Formula, Space group, measured, Functional, Result
AgSrBa2AsTe2, "P6_3/mmc, No. 194", -, r2SCAN+rVV10, calculated smallest direct gap 0.98 eV
AlGaLa2O6, "C2/m, No. 12", -, r2SCAN, calculated smallest direct gap 4.51 eV
NaSiNS, Pca21, -, HSE06, calculated smallest direct gap 4.79 eV
Mg2YLuO4F2, "R3m, No. 160", -, HSE06+D3, calculated smallest direct gap 5.32 eV; theoretical density 5.54 g cm⁻³
Sc5O3N3, "Cmcm, No. 63", -, HSE06, calculated smallest direct gap 2.60 eV
Al3Y8AsO19, "P2_1, No. 4", -, HSE06, calculated smallest direct gap 5.70 eV; calculated band gap including spin-orbit coupling 5.70 eV
TiNb2O7 (titanium niobium oxide), "P-1, No. 2", -, r2SCAN, calculated smallest direct gap 2.59 eV
GaInAg2Se4, "I-4, No. 82", "AgGa0.5In0.5Se2 (alloy, I-42d): band gap = 1.4 eV (optical transmission edge)", HSE06, calculated smallest direct gap 1.18 eV; calculated band gap including spin-orbit coupling 1.12 eV
Cu2Cs3Cl5, "Pnma, No. 62", -, HSE06, calculated smallest direct gap 4.24 eV; calculated band gap including spin-orbit coupling 4.22 eV
HP-bismuth(III) oxide, -, "Bi2O3 (β, tetragonal, P-421c): band gap = 2.58 eV", HSE06, calculated smallest direct gap 2.63 eV
TaHfBaCsO6, "Cmcm, No. 63", -, HSE06, calculated smallest direct gap 3.60 eV
fluorite-type barium chloride, -, -, HSE06, calculated smallest direct gap 6.93 eV
gadolinium zirconate pyrochlore, -, -, HSE06, calculated smallest direct gap 4.79 eV; theoretical density 6.87 g cm⁻³; signed distance to the hull of all other phases (positive above) 15 meV per atom
CsCaAs, P4/nmm, -, HSE06, calculated smallest direct gap 2.52 eV
Mo2SiSe2S4, "P2_1/c, No. 14", -, r2SCAN, calculated smallest direct gap 1.40 eV
Ga3ZnNaGeTe4, "P2_13, No. 198", -, HSE06, calculated smallest direct gap 1.38 eV